{"formula": "tetragonal Mg1 O2 Sn1", "sg": "No. 107", "xc": "PBEsol", "volume [Å³ per atom]": 17.0}
{"formula": "tetragonal iridium(IV) selenide", "sg": "No. 136", "xc": "GAM", "volume [Å³ per atom]": 21.7, "experiment": "IrSe2 (Pnma): volume 19.35 Å³/atom (diffraction)"}
{"formula": "trigonal Al2 La1 Si2", "sg": "No. 164", "case": "+3% (0001) biaxial strain", "xc": "r²SCAN-L", "volume [Å³ per atom]": 22.3}
{"formula": "tetragonal Au2 Ge1 S4 Zn1", "sg": "No. 121", "xc": "PET-MAD-S 1.6 (machine-learned potential)", "volume [Å³ per atom]": 21.0}